Calculated properties

Within r2SCAN+rVV10, NaNdBiI [P4/mmm, No. 123] is found to have a net spin moment of 0.82 μ_B/atom. Within PET-OMAD-S (machine-learned potential), InAl$_2$P$_3$ [I-4m2, No. 119] is found to have a mean atomic volume of 22.0 Å^3/atom. Within PET-OMAD-S (machine-learned potential), β-NiAl (uniaxial strain ε = +1% along [111]) is found to have a ΔE vs. the undeformed cell of 0.948 meV per atom and a uniaxial stress (+ tensile, − compressive) of 2.571 GPa. GeSiO4 [Cmmm] was studied in HSEsol, where its calculated minimum direct band gap equals 5.050 eV. Within PBEsol, SiGe [P3m1, No. 156] (uniaxial strain ε = +1% along [0001]) is found to have a calculated minimum direct band gap of 0.766 eV. B1 TaC was studied in r2SCAN, where its DOS within ~0.2 eV of E$_F$ equals 0.321 states/eV per atom and its avg. Fermi velocity v$_F$ equals 9.392 10⁵ m/s. Within PBE+U, MgCo2SnO6 [Amm2] is found to have an a-axis lattice constant of 3.186 Å, a lattice constant b of 7.489 Å and a length of lattice vector c of 9.685 Å. chalcopyrite CdGeP$_2$ (uniaxial strain ε = +0.75% along [100]) was studied in r2SCAN, where its mean atomic volume equals 22.5 Å^3/atom. As measured, unstrained CdGeP2 (I-42d) has a volume of 22.15 Å³/atom (diffraction). Within SevenNet-0 (machine-learned potential), WS3 [Pm-3m] is found to have a min. optical phonon freq. at Γ (imag. as negative) of -139.6 1/cm. Within PBE, In$_4$GaAl$_3$N$_8$ [Cm, No. 8] ((001) biaxial strain, ε$_∥$ = +1%, ε$_⊥$ = 0) is found to have a CBM effective mass of 0.12 m0. B2 TiRh [Pm-3m] was studied in PBE, where its DOS within ~0.2 eV of E$_F$ equals 1.490 states/eV per atom. Within LDA, B$_2$NSb [P3m1, No. 156] is found to have a DOS within ~0.2 eV of E$_F$ of 0.246 states/eV per atom. Within PET-MAD-S 1.6 (machine-learned potential), LaCu4Al8 [I4/mmm] (remark: without LO-TO splitting) is found to have a top zone-centre optical mode of 332 1/cm. GeSi$_5$C$_6$ [P3m1, No. 156] was studied in HSE06@PBE, where its calculated minimum direct band gap equals 4.148 eV. Within r2SCAN+rVV10, a 2D slab of MnTe (remark: doubtful) is found to have an electron work function of 4.57 eV. HfV$_2$H$_4$ [I4$_1$/a, No. 88] (biaxially strained by +2% in the (100) plane) was studied in PBE, where its length of lattice vector c equals 7.988 Å, its density ρ equals 8.066 g/cm³, its nearest-neighbor distance averaged over all atoms equals 1.844 Å, its shortest Hf–X distance (X in the first shell) equals 2.049 Å, its longest Hf–neighbour distance in the first coordination sphere equals 2.056 Å and its ε$_{zz}$ (z normal to the (100) plane) equals -2.016 %. Within LDA, NaO$_4$I [I4$_1$/a, No. 88] (uniaxial strain ε = -2.4% along [110]) (remark: without LO-TO splitting) is found to have a top zone-centre optical mode of 829 1/cm. In experiments on unstrained NaO4I (I41/a), the highest zone-centre phonon is 847.3 cm⁻¹ (powder, 293 K, Raman). InAlPAs [P3m1] (-0.8% biaxial strain in the (0001) plane) was studied in PET-OMAD-S (machine-learned potential), where its min. optical phonon freq. at Γ (imag. as negative) equals 61.87 1/cm. AuCuGa$_2$O$_4$ [P-6m2, No. 187] was studied in HSEsol, where its calculated VBM–CBM gap equals 1.45 eV. A 2D slab of MnCl$_2$ (cell parameters taken from CoCl$_2$) was studied in revPBE, where its ionization potential equals 6.22 eV. InAl$_3$P$_2$As$_2$ [R3m, No. 160] (under 4 GPa) was studied in r2SCAN, where its harmonic mean of the directional hole effective masses equals 0.465 m0. Within r2SCAN, AgNbN$_2$ [R-3m, No. 166] (cell parameters taken from NaNbN$_2$) is found to have a nearest-neighbor distance averaged over all atoms of 2.195 Å and an Ag-site bond length averaged over the 6 nearest neighbours of 2.522 Å. TiWCr$_2$C$_2$ [P4mm, No. 99] (uniaxial strain ε = +1.5% along [110]) was studied in LDA, where its DOS within ~0.2 eV of E$_F$ equals 0.606 states/eV per atom. Within LAK, hexagonal LaH$_3$O$_3$ (cell parameters taken from PrH$_3$O$_3$) is found to have a calculated minimum direct band gap of 4.301 eV.